Computed values

SevenNet-0 (machine-learned potential) gives Cs2ThPbSeS3 in Pm (remark: without LO-TO splitting) a highest optical phonon frequency at Γ of 258 cm⁻¹. r²SCAN predicts that Ba3Mg2Cu2As4 in P-3m1 (remark: without LO-TO splitting) has a highest optical phonon frequency at Γ of 290 cm⁻¹. HSE gives HfNbSi2C4 in P3m1 (-1.5% biaxial strain in the (0001) plane) (remark: without LO-TO splitting) a highest optical phonon frequency at Γ of 838 cm⁻¹. GGA-PBEsol predicts that ordered GaP0.2As0.2Sb0.6 in Imm2 (remark: without LO-TO splitting) has a highest optical phonon frequency at Γ of 318 cm⁻¹. PET-OMAD-S (machine-learned potential) gives CdO in I4/m (+3.6% uniaxial strain along [100]) (remark: without LO-TO splitting) a highest optical phonon frequency at Γ of 524 cm⁻¹. Experiment gives unstrained CdO (rocksalt, Fm-3m) a highest zone-centre phonon of 262 cm⁻¹ (infrared measurements). MACE-MPA-0+D3(BJ) (machine-learned potential) predicts that Sn3ZnO4 in Amm2 (-3% biaxial strain in the (001) plane, other dimensions held) (remark: without LO-TO splitting) has a highest optical phonon frequency at Γ of 545 cm⁻¹. PET-OMat-S (machine-learned potential) predicts that Mg4Rh3Cu in R-3m (remark: without LO-TO splitting) has a highest optical phonon frequency at Γ of 310 cm⁻¹. GGA-PBEsol predicts that CaWO4 in I41/a (at 12 GPa) (remark: without LO-TO splitting) has a highest optical phonon frequency at Γ of 929 cm⁻¹. As measured, CaWO4 (scheelite, I41/a) at ambient pressure has a highest zone-centre phonon of 912 cm⁻¹ (quoted from earlier observation). r²SCAN predicts that ordered CrIn0.5Ga0.5O4 in Imm2 (on the lattice of Mo2InGaO8) (remark: without LO-TO splitting) has a highest optical phonon frequency at Γ of 684 cm⁻¹. GGA-PBEsol gives YAlO3 in Imma (-1% uniaxial strain along [100]) (remark: without LO-TO splitting) a highest optical phonon frequency at Γ of 766 cm⁻¹. EAM (force field) predicts that hcp Co in P63/mmc (+4.5% shear strain between [1-100] and [0001]) (remark: without LO-TO splitting) has a highest optical phonon frequency at Γ of 324 cm⁻¹. vdW-DF gives half-Heusler TiRhSb (remark: without LO-TO splitting) a highest optical phonon frequency at Γ of 205 cm⁻¹.